compound & symmetry & case & method & mean atomic volume [Å³ per atom] & observed \\
\hline
KCaBi & #129 & - & vdW-DF-cx & 40 & - \\
Ta₇Co₄B₇Te₂ & #8 & - & r2SCAN+rVV10 & 13 & - \\
Li₂Fe₂MoO₅ & #2 & - & r2SCAN+U & 10 & - \\
LiCa2Mg & Pm-3m & - & DFT (r2SCAN) & 32 & - \\
Cs₃LuO₃ & #12 & - & r2SCAN+rVV10 & 25 & - \\
CsAuHg & #62 & - & DFT (r2SCAN) & 33 & - \\
CsMnO4 & Pnma & - & r2SCAN+U & 19 & volume = 19.32 Å³/atom (diffraction) \\
CoMn₂F₆ & #10 & - & r2SCAN+U & 13 & - \\
GdCoNi₃B & #191 & - & DFT (r2SCAN) & 12 & - \\
strontium zinc tungstate (Sr₂ZnWO₆) & #12 & non-spin-polarized & r2SCAN+U & 13 & Sr2ZnWO6 (Fm-3m): volume = 12.59 Å³/atom (diffraction) \\
Ni₃Co₄O₉ & #44 & - & r2SCAN+U & 10 & - \\
Sr2FeOsO6 & P21/c & - & DFT (r2SCAN) & 12 & - \\
Mn₃Co₂NiAs₃ & #38 & - & DFT (r2SCAN) & 13 & - \\
NaNbS2 & P63/mmc & - & r2SCAN+rVV10 & 18 & volume = 17.81 Å³/atom (diffraction) \\
Be₂MnO₃ & #36 & - & r2SCAN+U+rVV10 & 8 & - \\
Sr2NiMnO6 & R-3m & - & DFT (r2SCAN) & 11 & - \\
Li₂ZrBr₄Cl₂ & #12 & - & DFT (r2SCAN) & 27 & - \\
ErSF & P4/nmm & - & DFT (PBE) & 16 & volume = 15.94 Å³/atom (diffraction) \\
CaCoH3 & Pm-3m & no spin & DFT (r2SCAN) & 8 & - \\
OsHg & P4/mmm & - & DFT (r2SCAN) & 17 & - \\
Rb₃V₂Br₇ & #65 & - & r2SCAN+U & 33 & - \\
VReO₆ & #1 & - & r2SCAN+rVV10 & 12 & - \\
aluminium phosphide (AlP) & #220 & - & DFT (r2SCAN) & 20 & - \\
ordered Rb₀.₂Na₀.₂Li₀.₆Br & #4 & - & DFT (r2SCAN) & 30 & - \\